How well do first-principles methods describe NaSbS2 (C2/c)?

### Band gap
| source | value | notes |
|---|---|---|
| PBEsol+D3 | 0.36 eV | calculated |
| PBEsol | 0.35 eV | calculated |
| r2SCAN | 1.10 eV | calculated |
| HSE06 | 1.62 eV | calculated |
| WC | 0.37 eV | calculated |
| LDA | 0.00 eV | calculated |
| HSE06+D3 | 1.10 eV | calculated |
| measured | 1.73 eV | optical gap, at room temperature, by diffuse reflectance, on a powder |